Computed values

compound  symmetry  system  theory  remark  result  experiment
zb-Ga0.75Sc0.25N:B with B on 4.17% of cation sites  -  stress-free, one quasi-random Ga34Sc12B2N48 cell  r2SCAN+rVV10  not checked against measurements  a 4.546 Å  -
wurtzite-type GaN with lanthanum substituted on 41.7% of the cation sites  -  stress-free, one quasi-random Ga28La20N48 cell  r2SCAN+rVV10  not checked against measurements  a 3.519 Å; cell length c 5.591 Å  -
intermetallic CaIrSn2  Cmcm  axes a < c < b  r2SCAN  -  lattice constant a 4.327 Å; cell length b 10.856 Å; cell length c 7.577 Å  a = 4.295, b = 10.795, c = 7.586 Å (X-ray diffraction, on the paper's own axes)
ZB Al0.67Sc0.33N containing 8.33% magnesium and 8.33% titanium (cation basis)  -  stress-free, one quasi-random Al24Sc16Ti4Mg4N48 cell  r2SCAN  not checked against measurements  a 4.584 Å  -
zinc blende Al0.75Sc0.25N with Ca on 6.25% of the cation sites and compensating vacancies on 2.08% of the N sites  -  stress-free, one quasi-random Al33Sc12Ca3N47 cell  LDA  not checked against measurements  a 4.500 Å  -
Hf0.5Zr0.5O2 (polar orthorhombic, No. 29) doped with Sc on 6.25% of cation sites and F on 3.12% of anion sites  -  stress-free, one quasi-random Hf15Zr15Sc2O62F2 cell  r2SCAN  not checked against measurements  a 5.263 Å; b-axis lattice constant 5.049 Å; cell length c 5.083 Å  -
Ca-Ta co-doped wurtzite GaN with 16.7% Ca and 8.33% Ta on the cation sites  -  stress-free, one quasi-random Ga36Ca8Ta4N48 cell  r2SCAN+rVV10  not checked against measurements  a 3.301 Å; cell length c 5.279 Å  -
180° DW on (010) in o-Hf0.875Ce0.125O2 (Pca21)  -  with the tetragonal pattern reversed and the polar layers in register, which is locally Pbca, one random arrangement of 168 sites  r2SCAN+rVV10  -  unit-cell parameter a in the single-domain state 5.270 Å; lattice constant b (of a single domain) 5.075 Å; single-domain lattice constant c 5.104 Å  -
perovskite-phase LaAlO3  -  (111) film at +2% biaxial strain, space group R-3c, pseudocubic axes a ≤ b ≤ c  LDA  not checked against measurements  lattice constant a 3.784 Å; b-axis length 3.784 Å; unit-cell dimension c 3.784 Å; V_f.u. 54.16 Å3; mean metal–anion–metal bridging angle between octahedra 166.9 °; largest departure of a unit-cell angle from 90° 1.2 °  -
anatase TiO2 supercell of 8 formula units with 1 Bi and 1 Ta substituting for Ti  -  lowest arrangement found, stress-free, space group P1, the ideal anatase cell's axes a ≤ b  LDA  not checked against measurements  lattice constant a 3.752 Å; b-axis length 3.790 Å; unit-cell dimension c 10.262 Å; V_f.u. 36.48 Å3; largest departure of a unit-cell angle from 90° 0.5 °  -
NaCl-type AlN with Er substituting 41.7% of the cations  -  stress-free, one quasi-random Al28Er20N48 cell  PBEsol  not checked against measurements  a 4.482 Å  -
platinum cobaltate delafossite  -  -  r2SCAN  -  lattice parameter a (hexagonal setting) 2.822 Å; c-axis length of the hexagonal unit cell 17.788 Å  -